AlYS3 (Pm-3m, cubic), at p = 2.5 GPa by r²SCAN → cell volume per atom 19 A^3/atom
Ni2Pd2SiGe3 (Pm, monoclinic), +2% biaxial strain parallel to (001), zero out-of-plane strain by PBEsol → electronic density of states near the Fermi level (within about 0.2 eV) 0.301 states/eV per atom, strain energy 11.40 meV/atom, average in-plane stress (tensile positive) 6.233 GPa
Zn3HgCd2Te6 (P3m1, trigonal), P3m1 ordered phase, 40% dissimilar pairs by Stillinger-Weber (force field) → cell volume per atom 31 A^3/atom
Rh3V (Pm-3m, cubic), uniaxial strain ε = +2.4% along [001] by MACE-MPA-0 (machine-learned potential) → strain energy 7.423 meV/atom, uniaxial stress (tension positive) 7.169 GPa
RuIrCuNi (P4mm) by SevenNet-l3i5 (machine-learned potential) → bulk modulus K 242 GPa
In4TeSeS2, sheet, +2% uniaxial strain in its plane, at right angles to a shortest lattice vector, other dimensions held by GLLB-SC → conduction-band effective mass 0.23 m₀
CoMgGeO4 (Imma, orthorhombic) by PBEsol → conduction-band effective mass 0.51 m₀
Ti2ZrBa3O9 (P4mm, tetragonal), at p = 10 GPa by rigid-ion Morse (force field) → cell volume per atom 13 A^3/atom
PdPtGeSi (Pm, monoclinic), +2% (010) biaxial strain by PBEsol → electronic density of states near the Fermi level (within about 0.2 eV) 0.265 states/eV per atom, strain energy 5.926 meV/atom, average in-plane stress (tensile positive) 2.606 GPa
ordered Mg0.5Zn0.5O (P4/mmm, tetragonal), +1.5% (001) biaxial strain by GW (G0W0@PBE) → calculated lowest direct bandgap 4.383 eV [measured: Mg0.5Zn0.5O (alloy, P63mc): band gap 4.5 eV (film)]
HfSnS4 (R-3m) by PBEsol → cell volume per atom 21 A^3/atom
CaF2-type CoSi2, uniaxial strain ε = +2% along [111] by PBE → lowest zone-center optical phonon frequency (negative if imaginary) 310.2 cm-1